Simulation summary

* SnW$_{3}$S$_{6}$Se$_{2}$ [Pm], +2% equibiaxial strain in (001): PBE+D3(BJ) density of states within about 0.4 eV of the Fermi level 0.183 states/eV per atom, energy relative to the unstrained cell 9.896 meV/atom, mean in-plane stress, positive in tension 4.074 GPa
* ZrSe$_{2}$, atomically thin sheet: DFT (PBEsol) calculated smallest direct gap 1.058 eV
* SnBr$_{2}$, atomically thin sheet: DFT (PBE) calculated band gap 2.17 eV
* TiO$_{2}$(B), +3% equibiaxial strain in (001): DFT-LDA volume 12.0 Å³/atom; vs expt.: unstrained TiO2 (P42/mnm): volume = 10.41 Å³/atom (diffraction)